Simulation summary

Q: What does HSE06@PBE give for Li2ZrN2 [P-3m1] (-1% uniaxial strain along [11-20])?
A: The calculated Eg^dir is 3.634 eV.

In experiments on unstrained BeSe (zincblende, F-43m), the smallest direct gap is 5.5 eV (direct gap at zone centre).
Task: estimate the AM05 result for B3 beryllium selenide (-1.5% equibiaxial strain in (001)).
Answer: calculated Eg^dir 4.457 eV

When unstrained BAs (F-43m) is measured, the smallest direct gap is 4.12 eV (298 K, ellipsometry).
Q: What does PBE0@PBE give for c-boron monoarsenide (-2.4% equibiaxial strain in (001))?
A: The calculated Eg^dir is 4.572 eV.

When unstrained SiC (cubic, F-43m) is measured, the smallest direct gap is 6.0 eV (300 K).
Q: What does PBEsol give for 6H-SiC [P63mc] (+1.5% uniaxial strain along [0001])?
A: The calculated Eg^dir is 3.004 eV.

Q: What does LDA give for In₂AlN₃ [I4̄m2] (under uniaxial strain of +1.2% in the [001] direction)?
A: The calculated Eg^dir is 0.454 eV.

In the lab, CdSe (F-43m) shows a band gap of 1.7 eV (zincblende, 300 K).
Task: estimate the GW (G₀W₀@PBE) result for zinc-blende cadmium(II) selenide.
Answer: calculated Eg^dir 1.265 eV

Q: What does LDA give for KLiTe [P4/nmm]?
A: The calculated Eg^dir is 2.592 eV.

Experimentally, AlAs (F-43m) has a smallest direct gap of 3.02 eV.
Q: What does GW (G₀W₀@LDA) give for zinc-blende AlAs [F-43m]?
A: The calculated Eg^dir is 2.552 eV.

When In0.5Ga0.5N (alloy, wurtzite, P63mc) is measured, the band gap is 1.75 eV (film, 295 K, optical absorption).
Q: What does PBE+D3 give for ordered In₀.₅Ga₀.₅N [R3m] (+1% [0001] uniaxial strain, lateral dimensions fixed) (remark: doubtful: the gap is so narrow that the bands may be crossed or inverted)?
A: The calculated Eg^dir is 0.074 eV.

Experiment gives GaP0.5As0.5 (alloy, F-43m) a smallest direct gap of 2.04 eV (polycrystal, 1e+17 carriers per cm³, 300 K, electroreflectance).
Q: What does HSE06 give for CuAu-ordered GaP₀.₅As₀.₅ (-2% equibiaxial strain in (001))?
A: The calculated Eg^dir is 2.094 eV.

Task: estimate the HSE06@PBE result for NaH [Fm-3m].
Answer: calculated Eg^dir 5.805 eV

Measurements on unstrained BeTe (F-43m) find a smallest direct gap of 4.2 eV.
Task: estimate the GW (G₀W₀@PBE) result for BeTe [F-43m] (+1.5% biaxial strain in the (001) plane).
Answer: calculated Eg^dir 4.520 eV

In the lab, ZnSe (P63mc) shows a band gap of 2.8 eV (wurtzite).
Task: estimate the mBJ result for wurtzite ZnSe [P63mc].
Answer: calculated Eg^dir 2.921 eV

Measurements on unstrained CdF2 (Fm-3m) find a smallest direct gap of 8.4 eV.
Q: What does mBJ give for fluorite cadmium(II) fluoride [Fm3̄m] (+0.75% equibiaxial strain in (001))?
A: The calculated Eg^dir is 7.018 eV.

Q: What does PBE give for MgRh₂O₄ [Fd3̄m] (keeping the MgAl₂O₄ lattice)?
A: The calculated Eg^dir is 1.408 eV.

In the lab, MgF2 (P42/mnm) at ambient pressure shows a band gap of 12.2 eV.
Q: What does GW (G₀W₀@PBE) give for rutile magnesium difluoride (pressure: 6 GPa)?
A: The calculated Eg^dir is 11.74 eV.

Q: What does GW (G₀W₀@PBE) give for CuAu-ordered Ga₀.₅Al₀.₅As?
A: The calculated Eg^dir is 1.946 eV.

Experiment gives unstrained ScCuS2 (P3m1) a smallest direct gap of 2.3 eV (optical absorption).
Q: What does rev-vdW-DF2 give for ScCuS₂ [P3m1] (under uniaxial strain of +1.6% in the [0001] direction)?
A: The calculated Eg^dir is 1.536 eV.

Experimentally, ZnO (P63mc) has a band gap of 3.37 eV (300 K).
Q: What does GW (G₀W₀@PBE) give for rock-salt zinc(II) oxide?
A: The calculated Eg^dir is 3.417 eV.

Task: estimate the GW (G₀W₀@PBE) result for LiScS₂ [R3̄m].
Answer: calculated Eg^dir 4.205 eV

Task: estimate the GW (G₀W₀@PBE) result for ScAlN2 [P-4m2] (on the lattice of GaAlN2).
Answer: calculated Eg^dir 4.270 eV

When unstrained NaCl (Fm-3m) is measured, the band gap is 8.6 eV (298 K).
Task: estimate the HSE06 result for rock-salt NaCl [Fm3̄m] (-0.75% equibiaxial strain in (001)).
Answer: calculated Eg^dir 6.655 eV

Q: What does PBEsol give for rhombohedral germanium monotelluride?
A: The calculated Eg^dir is 0.458 eV.

Q: What does r2SCAN give for CsSrCl₃ (cesium strontium chloride) [Pm3̄m] (keeping the CsCdCl₃ lattice)?
A: The calculated Eg^dir is 6.411 eV.